ZrTiC(112̄0) slab (space group R3m, #160), film 6.4 angstroms in thickness
functional: PBEsol
work function: 3.0 eV

Ti₄Mo₄C₅ (space group Cm, #8), substitutional Hf impurity at the Ti site (HfTi) (site 2 of 3), 1 out of 8
functional: r2SCAN
DOS near EF (about ±0.4 eV): 0.488 states/eV per atom

Hf₃CN₂ (space group P2/m, #10), substitutional O impurity at the N site (ON) (site 1 of 3), 1 out of 8
functional: PBEsol
ΔE_sub: -1.2 eV

Sr2PdO3, (001) film, about 13 Å thick, with Ca for the outermost Sr
functional: PBEsol
E_vac − E_CBM: 3.2 eV

Ta₂O₅(010) slab (space group Pmmn, #59), film 19.5 angstroms in thickness
functional: PBE
E_vac − E_CBM: 4.5 eV
measured: Ta2O5 (phase not stated): electron affinity = 3.3 eV

HfZrSe₃Te (space group Pm, #6), atomically thin sheet, number of layers: 1
functional: PBEsol
remark: doubtful
DOS near EF (about ±0.2 eV): 0.131 states/eV per atom

IrCuGe2 (space group Pnnm)
functional: PW91
theoretical E_gap: 0.0 eV

δ-WN(112̄0) slab (space group P6̄m2, #187), film 8.6 angstroms in thickness
functional: r2SCAN
surface energy σ: 1.8 J/m^2

TiNbSi4 (space group Amm2)
functional: PW91
DOS near EF (about ±0.4 eV): 0.410 states/eV per atom

wurtzite InN (space group P63mc)
functional: PBE
atomic volume: 16 Å³ per atom
measured: volume = 15.39 Å³/atom (diffraction)

BN (space group P-6m2), sheet, 2 layers
functional: LDA
remark: doubtful
E_vac − E_CBM: 1.9 eV
measured: BN (cubic, F-43m): electron affinity = -0.3 eV

HfZrN2 (space group P-6m2)
functional: PBE
cell parameter a: 3.170 Å
unit-cell parameter c: 16.42 Å